Within DFT (r2SCAN), zinc-blende AlAs (F-43m) (+1% uniaxial strain along [001]) is found to have a volume of 22.9 Å³ per atom. As measured, unstrained AlAs (F-43m) has a volume of 22.67 Å³/atom (diffraction).

Within CHGNet 0.3.0 (machine-learned potential), Zr2N2S (P-3m1) (+1.5% biaxial strain in the (0001) plane) is found to have a volume of 15.2 Å³ per atom. When unstrained Zr2N2S (P-3m1) is measured, the volume is 14.43 Å³/atom (diffraction).

trigonal Hf2 N3 Ti1 (P3̄m1, trigonal) was studied in PET-MAD-S 1.6 (machine-learned potential), where its volume equals 11.0 Å³ per atom.

Within MEAM (force field), V (Im-3m) (+1.5% uniaxial strain along [001]) is found to have a volume of 14.0 Å³ per atom. In the lab, unstrained V (Im-3m) shows a volume of 13.83 Å³/atom (298 K, diffraction).

AgLi (I41/amd) was studied in DFT-LDA, where its volume equals 14.8 Å³ per atom. As measured, AgLi (Pm-3m) has a volume of 15.90 Å³/atom (diffraction).

Within Tersoff (force field), O1 Zn1 (+2.25% uniaxial strain along [0001]) is found to have a volume of 11.9 Å³ per atom. Measurements on unstrained O1 Zn1 (P63mc) find a volume of 11.90 Å³/atom (293 K, diffraction).

rhombohedral N3 Na1 (R3̄m, rhombohedral) (started as R-3m) was studied in DFT (PBEsol), where its volume equals 14.6 Å³ per atom.

rhombohedral Cd1 Mg1 Se2 (R3m, rhombohedral) was studied in PET-OMAD-S (machine-learned potential), where its volume equals 27.2 Å³ per atom.

A15 Nb3Os (Pm-3n) was studied in WC, where its volume equals 16.7 Å³ per atom. In the lab, Nb3Os (Pm-3n) shows a volume of 16.79 Å³/atom (diffraction).

zinc-blende HgSe (F-43m) was studied in DFT (PBEsol), where its volume equals 29.0 Å³ per atom. When it is measured, the volume is 28.15 Å³/atom (diffraction).

hexagonal La₂O₂S (P3̄m1, trigonal) was studied in PET-OMAD-S+D3(BJ) (machine-learned potential), where its volume equals 18.9 Å³ per atom. In the lab, it shows a volume of 19.70 Å³/atom (diffraction).

Within TPSS, trigonal Al3 As2 P1 (P3m1, trigonal) is found to have a volume of 22.4 Å³ per atom.

Within DFT (PBEsol), rhombohedral Ca2 N1 (R3̄m, rhombohedral) is found to have a volume of 23.2 Å³ per atom. When it is measured, the volume is 24.02 Å³/atom (298 K, diffraction).

trigonal Al2 As1 P1 (P3m1, trigonal) was studied in DFT (PBEsol), where its volume equals 21.6 Å³ per atom.

Within DFT-LDA, Mo (Im-3m) is found to have a volume of 15.0 Å³ per atom. In the lab, it shows a volume of 15.57 Å³/atom (diffraction).

Within DFT-LDA, cubic Mg1 Ni3 Si1 (Pm3̄m, cubic) is found to have a volume of 14.0 Å³ per atom.

Within DFT (PBEsol), full-Heusler ScPt₂Sn is found to have a volume of 17.4 Å³ per atom. In experiments on it, the volume is 17.28 Å³/atom (diffraction).

hexagonal Au1 Mg1 Sn1 (P6₃mc, hexagonal) was studied in DFT (PBE), where its volume equals 23.0 Å³ per atom. In experiments on Au1 Mg1 Sn1 (F-43m), the volume is 21.95 Å³/atom (diffraction).

Within PET-MAD-S 1.6+D3(BJ) (machine-learned potential), phase III KNO₃ (at 8 GPa) is found to have a volume of 11.6 Å³ per atom. As measured, KNO3 (R3m) at ambient pressure has a volume of 15.04 Å³/atom (123 K, diffraction).

NiAs-type ScTe was studied in DFT (PBEsol), where its volume equals 24.6 Å³ per atom.

NaCl-type BaSe (at 8 GPa) was studied in DFT (PBEsol), where its volume equals 30.6 Å³ per atom. Measurements on BaSe (Fm-3m) at ambient pressure find a volume of 35.94 Å³/atom (diffraction).

θ-TaN (P-6m2) (+1.5% uniaxial strain along [0001]) was studied in PET-MAD-S 1.6 (machine-learned potential), where its volume equals 10.9 Å³ per atom. Experimentally, unstrained TaN (P-6m2) has a volume of 10.78 Å³/atom (diffraction).

Within optB88-vdW, AlSb (F-43m) is found to have a volume of 30.1 Å³ per atom. When AlSb (F-43m) is measured, the volume is 28.86 Å³/atom (diffraction).

Within Stillinger-Weber (force field), monoclinic Cd1 S4 Zn3 (Cm, monoclinic) is found to have a volume of 21.1 Å³ per atom.